Calculated properties

PBEsol gives a sheet of Ga6TeSe2S3 (-0.8% uniaxial strain along a shortest lattice vector) a directionally averaged hole effective mass (harmonic mean) of 0.243 m0, a strain energy of 0.481 meV atom⁻¹ and an in-plane uniaxial stress (+ tensile, − compressive) of -0.554 N/m.
GFN1-xTB (tight binding) predicts that ordered Ge0.125Si0.875 (Amm2) (+1% (100) biaxial strain, out-of-plane dimension fixed) has a strain energy of 2.643 meV atom⁻¹ and a half-trace of the in-plane stress tensor (compression negative) of 1.849 GPa.
revPBE+D3(BJ) predicts that an isolated sheet of Sb2S3 (isotropic in-plane strain of +0.8%) has an electron affinity (EA) of 4.44 eV.
PBE+U gives Gd2Ru3Sn9 intermetallic (Cmcm) a volume per atom of 22.4 A^3/atom.
r2SCAN+rVV10 gives cadmium manganese telluride (Cd3MnTe4) (Pmm2) (+3% (001) biaxial strain) a directionally averaged hole effective mass (harmonic mean) of 0.295 m0 and a largest local spin magnetic moment μ_spin of 4.416 μ_B.
PBEsol gives Nb3Pb (Pm-3m) (remark: doubtful: the k-mesh, or the interpolation on it, may be too coarse) a N(E) within ~0.2 eV of E_F of 0.972 states/eV per atom and an average electron speed at the Fermi level of 3.385 10⁵ m/s.
PBE predicts that scandium nickel silicide (Sc4Ni7Si2) (Pbam) has a ΔH_f of -0.61 eV per atom.
PET-OMat-S (machine-learned potential) gives iridium platinum silicide (IrPtSi2) (Pmm2) an isotropic shear modulus μ (Hill approximation) of 57.77 GPa, a Young's modulus (Voigt–Reuss–Hill average) of 157.4 GPa, a Poisson's ratio from the Hill-averaged bulk and shear moduli of 0.362, a speed of sound (longitudinal, polycrystalline) of 4.572 km s⁻¹, a speed of sound (shear waves, polycrystal) of 2.123 km s⁻¹ and a Debye temperature Θ_D from the average sound velocity of 292.9 K.
PET-OMat-S (machine-learned potential) predicts that Eu6AgIn (P-6m2) has a single-crystal elastic constant C44 of 4.73 GPa.
MACE-MPA-0+D3(BJ) (machine-learned potential) gives platinum sulfide (PtS2) (P-3m1) (uniaxially strained by +3% along [1-100], zero transverse strain) (remark: doubtful: it relaxed to a cell whose proportions differ from the given one's by over 8%) a lowest optical phonon frequency at Γ (imaginary shown as negative) of 273.2 1/cm.
PET-OMAD-S+D3(BJ) (machine-learned potential) gives strontium zinc nitride (Sr2ZnN2) (I4/mmm) (+1% (100) biaxial strain) a volume per atom of 18.1 A^3/atom. When unstrained Sr2ZnN2 (I4/mmm) is measured, the volume is 19.24 Å³/atom (diffraction).
PBE+D3(BJ) gives vanadium tungsten molybdenum sulfide (V2WMoS8) (P-6m2) an a of 3.145 Å, a lattice parameter c of 23.66 Å, a crystal density of 5.229 g cm⁻³, a mean nearest-neighbour distance of 2.371 Å, a distance from tungsten to the closest atom in its first coordination shell of 2.404 Å and a maximum distance from W to its first-shell neighbors of 2.404 Å.
rev-vdW-DF2 gives 1T-PtSe2 (P-3m1) a crystal density of 9.498 g cm⁻³, a mean nearest-neighbour distance of 2.539 Å, an a of 3.785 Å, a lattice parameter c of 4.976 Å and an average Pt-site bond length (6 nearest neighbors) of 2.539 Å. In experiments on it, the density is 9.53 g/cm³ and a = 3.728, c = 5.081 Å (1T).
PW91 predicts that AuCuSn2 (P-3m1) has a N(E) within ~0.4 eV of E_F of 0.347 states/eV per atom.
LDA predicts that half-Heusler TiNiSn (F-43m) has a bulk modulus K of 158 GPa. Measurements on TiNiSn (F-43m) find a bulk modulus of 124.9 GPa.
PET-MAD-S 1.6 (machine-learned potential) gives C15 YPt2 a speed of sound (longitudinal, polycrystalline) of 4.157 km s⁻¹, a speed of sound (shear waves, polycrystal) of 2.229 km s⁻¹ and a Debye temperature Θ_D from the average sound velocity of 279.9 K.